Computed values

With PBEsol, we obtain for Cr₆CdGe [Pm3̄] a lattice parameter a of 4.631 angstrom. With r²SCAN, we obtain for Ag on the Mg site (site 1 of 2) in ordered Mg₀.₈Zn₀.₂O [C2/m] (sublattice concentration 1/12) a lattice parameter a of 9.927 angstrom, a b lattice parameter of 2.985 angstrom, a unit-cell edge length c of 7.368 angstrom, a ⟨dNN⟩ (dopant site, 6-fold coordination) of 2.251 angstrom and an atomic volume change ΔΩ/Ω0 of 2.743 %. Calculations on Si at a substitutional site in diamond (C) (sublattice concentration 1/32) with PBEsol yield a lattice parameter a of 3.612 angstrom, a ⟨dNN⟩ (dopant site, 4-fold coordination) of 1.748 angstrom and an atomic volume change ΔΩ/Ω0 of 5.019 %. As measured, BaMn2As2 (I4/mmm) has a = 4.169, c = 13.473 Å (tetragonal ThCr2Si2-type, single crystal, 293 K, single-crystal x-ray diffraction). Calculations on BaMn₂As₂ [I4/mmm] with PBE (remark: not the ground state) yield a lattice parameter a of 3.898 angstrom and a unit-cell edge length c of 13.49 angstrom.